Calculated properties

formula  symmetry  functional  cell volume per atom [Å³ per atom]  experiment
Pt5Te4  P21/c  LDA  20.9  -
orthorhombic Ca2SnO4  Pbam, No. 55  HSE06  13.0  volume = 13.02 Å³/atom (diffraction)
trigonal Zn17CoW18N36  P-3m1, No. 164  r2SCAN  9.8  -
tetragonal Ra3Sn2O7  I4/mmm, No. 139  r2SCAN  16.3  -
tetragonal U2Pt2In  P4/mbm, No. 127  r2SCAN  22.6  -
Pd2Cu2H  P4/mmm  r2SCAN  11.2  -
Ti3GaC2 MAX phase  -  r2SCAN  12.5  -
tetragonal La2Au5Sn3  P-4m2, No. 115  r2SCAN  23.8  -
tetragonal ZnIn2SnP4  I-42m, No. 121  HSE06+D3  23.3  -
monoclinic MgHg12Cd11O24  C2/m, No. 12  r2SCANh  15.9  -
trigonal TiV3Ga2C2  P3m1, No. 156  r2SCAN  12.2  -
cubic Ti4BC3  Pm-3m, No. 221  r2SCAN  10.4  -